Simulation summary

compound	space group	system	theory	remark	result	expt.
Cs3K2Cl5	P4/mmm	(110) surface, 11.5 Å film	PBE	-	VBM depth below vacuum 5.36 eV	-
Hf3Se5Te	R3	sheet, 1 layer	PBE+D3(BJ)	-	electron affinity (EA) 4.88 eV	-
(001)-oriented CrB-type NiZr surface	-	6.1 Å thick film	r2SCAN	doubtful: it includes the strain energy of another functional's geometry	surface energy γ 2.08 J m⁻²	-
As2Se3	P21/c, no. 14	-	PET-OMat-S+D3(BJ) (machine-learned potential)	-	cell volume per atom 24.4 Å³ per atom	volume 25.93 Å³/atom (diffraction)
CoNi2 intermetallic	-	(0001)-oriented film, slab thickness ca. 12 Å, Miller indices {111} in the underlying cubic lattice, Ru substitution at the outermost Ni positions	optB88-vdW	-	electron work function 5.24 eV	-
RhCo intermetallic	P-6m2, no. 187	Pd_Co center, doped with 12.5% palladium	PBE	-	cell length a 2.670 Å; unit cell dimension c 4.252 Å; avg. dopant–NN distance (12 neighbors) 2.689 Å; ΔV_atom/V_atom 2.022 %	-
Tl2ScAlF8 (thallium scandium aluminum fluoride)	I4/mmm, no. 139	-	SevenNet-0 (machine-learned potential)	-	max. Γ phonon freq. (computed cell) 619.6 1/cm	-
millerite (NiS)	-	-	PBE	-	cell volume per atom 14.0 Å³ per atom	volume 14.02 Å³/atom (diffraction)
2H-MoTe2	P63/mmc, no. 194	-	LDA	-	cell volume per atom 24.1 Å³ per atom	volume 24.96 Å³/atom (diffraction)
InAl2P3 (indium aluminum phosphide)	Cmc21, no. 36	(100) surface plane, 12.0 Å thick film	HSE06@PBE	-	theoretical bandgap energy 2.51 eV	-
(11-20)-oriented Al2PAs surface	P3m1, no. 156	7.9 Å thick film	MACE-MPA-0 (machine-learned potential)	-	surface energy γ 0.64 J m⁻²	-
TiMo3S8 (titanium molybdenum sulfide)	P-6m2, no. 187	-	HSE03	-	theoretical highest occupied to lowest unoccupied eigenvalue gap 0.015 eV	-
CoNiSi2 (cobalt nickel silicide)	Pmc21, no. 26	(010) surface plane, 5.8 Å thick film	PET-OMat-S (machine-learned potential)	-	surface energy γ 2.89 J m⁻²	-
AgCoO2 (silver cobalt oxide)	R-3m, no. 166	(11-20) surface plane, 7.1 Å thick film	PBEsol	-	⟨d_NN⟩ 1.906 Å; slab thickness between the outermost nuclei 5.593 Å; shortest interatomic distance 1.820 Å	-
MnCdV2O7	C2	-	optB86b-vdW	not the ground state; doubtful: it includes the strain energy of another functional's geometry	energy relative to the composition-weighted average of Mn2V2O7 and Cd2V2O7 in their C2/m forms 6.103 meV per atom	-
WMo	C2/m	(100) surface, 8.9 Å film	r2SCAN	-	N(E) within ~0.2 eV of E_F 0.725 states/eV per atom	-